formula  space group  case  method  VBM depth below vacuum [eV]  expt.
rock salt KCl  Fm-3m  (001) face, 9.4 Å film  LDA  6.4  KCl (Fm-3m): ionisation energy 8.6 eV (slow-electron absorption)
In<sub>2</sub>CTe  R3m  (11-20) face, 8.0 Å film  HSE06  5.3  -
monoclinic HfO<sub>2</sub>  -  (001) face, 7.9 Å film  PBE  7.2  -